DFT results

## monoclinic KMnCrCl5 (C2/c)
r2SCAN+U+rVV10 results
cell volume per atom: 25.8 Å³/atom

## monoclinic C14H18O3 (P2_1)
r2SCAN+rVV10 results
cell volume per atom: 8.3 Å³/atom

## tetragonal KSn (I4_1/acd)
DFT (r2SCAN) results
cell volume per atom: 38.3 Å³/atom
measured: volume = 37.93 Å³/atom (295 K, diffraction)

## trigonal Ba3CdPu2O9 (P321)
r2SCAN+U results
cell volume per atom: 16.2 Å³/atom

## RbMgUCl6 (P-31c)
r2SCAN+U results
cell volume per atom: 32.9 Å³/atom

## trigonal RbAgNiF6 (P312)
r2SCAN+U results
cell volume per atom: 17.4 Å³/atom

## tetragonal Ca2IrGa12 (P4/mmm)
DFT (r2SCAN) results
cell volume per atom: 19.2 Å³/atom

## tetragonal MgNi2RhN (P4/mmm)
DFT (r2SCAN) results
cell volume per atom: 11.6 Å³/atom

## tetragonal La2Cu3Ga4Ge (P-4m2)
DFT (r2SCAN) results
cell volume per atom: 18.7 Å³/atom

## triclinic SrCo3As2 (P-1)
DFT (r2SCAN) results
cell volume per atom: 17.2 Å³/atom

## V4MoSb4 (I4/m)
DFT (r2SCAN) results
cell volume per atom: 19.6 Å³/atom

## triclinic AgCu2ZrCl8 (P-1)
r2SCAN+rVV10 results
cell volume per atom: 23.5 Å³/atom

## orthorhombic SrIrGe2 (Cmcm)
DFT (r2SCAN) results
cell volume per atom: 21.3 Å³/atom

## tetragonal Sc4TiPd5 (P4/mmm)
DFT (r2SCAN) results
cell volume per atom: 17.5 Å³/atom

## tetragonal LaPd6Bi (P4/mmm)
DFT (r2SCAN) results
cell volume per atom: 17.9 Å³/atom

## Na2Ni2NpSe4 (P-1)
DFT (r2SCAN) results
cell volume per atom: 22.1 Å³/atom

## HfTiNb3 (Cmcm)
DFT (r2SCAN) results
cell volume per atom: 18.6 Å³/atom

## Lu(IO3)F2 (C2)
DFT (r2SCAN) results
cell volume per atom: 13.1 Å³/atom

## Ba3In2PuO9 (P-3m1)
r2SCAN+U results
cell volume per atom: 15.3 Å³/atom

## tetragonal BaAu2Ge2 (P4/nmm)
DFT (r2SCAN) results
cell volume per atom: 22.8 Å³/atom

## rhombohedral Ca7TeBr12 (R-3)
r2SCAN+rVV10 results
cell volume per atom: 33.8 Å³/atom

## TlBa2ReO6 (R-3)
DFT (r2SCAN) results
cell volume per atom: 16.9 Å³/atom

## tetragonal triiron aluminide (Fe3Al) (I4/mmm)
DFT (r2SCAN) results
cell volume per atom: 12.2 Å³/atom

## AgCuPdF6 (P42nm)
DFT (r2SCAN) results
cell volume per atom: 13.2 Å³/atom

## monoclinic Bi6Zn2Ru8O27 (C2)
DFT (r2SCAN) results
cell volume per atom: 12.5 Å³/atom

## monoclinic Sr2Rh2Cu3 (C2/m)
DFT (r2SCAN) results
cell volume per atom: 19.8 Å³/atom

## Fe7Pt (Im-3m)
DFT (r2SCAN) results
cell volume per atom: 12.4 Å³/atom

## rhombohedral Ti2V11 (R-3m)
DFT (r2SCAN) results
cell volume per atom: 14.3 Å³/atom

## tetragonal La2Ir4PdGe3 (P-4m2)
DFT (r2SCAN) results
cell volume per atom: 18.8 Å³/atom

## monoclinic Co4GeAs3 (Pm)
DFT (r2SCAN) results
cell volume per atom: 13.0 Å³/atom

## monoclinic Rb2CrSnCl6 (C2/m)
r2SCAN+U+rVV10 results
cell volume per atom: 28.4 Å³/atom

## trigonal BaVAsO6 (P312)
DFT (r2SCAN) results
cell volume per atom: 13.7 Å³/atom